Q: What does r2SCAN meta-GGA give for Hf2ZrCo4Si4 (Immm)?
A: The volume is 13.7 Å³ per atom.

Q: What does PET-OMat-S (machine-learned potential) give for Mo3Pb (Pm-3n, no. 223)?
A: The volume is 17.3 Å³ per atom.

Q: What does SevenNet-0 (machine-learned potential) give for Al5Fe4Ga (P4/mmm, no. 123) (remark: doubtful: it relaxed to a cell whose proportions differ from the given one's by over 8%)?
A: The volume is 12.7 Å³ per atom.

Task: estimate the DFT (PBEsol) result for Ni4SmSn2 (I4/mcm, no. 140).
Answer: volume 16.2 Å³ per atom

Task: estimate the OFR2 result for BaMgO2 (P4/nmm, no. 129).
Answer: volume 14.8 Å³ per atom

Task: estimate the DFT (PBEsol) result for AlCu6GaZr4 (Fmm2, no. 42).
Answer: volume 15.2 Å³ per atom

Task: estimate the SevenNet-l3i5 (machine-learned potential) result for orthorhombic nickel germanide (Pnma, no. 62).
Answer: volume 13.6 Å³ per atom
When it is measured, the volume is 13.40 Å³/atom (diffraction).

Task: estimate the DFT (PBEsol) result for FePdSc2 (P4/mmm, no. 123).
Answer: volume 15.8 Å³ per atom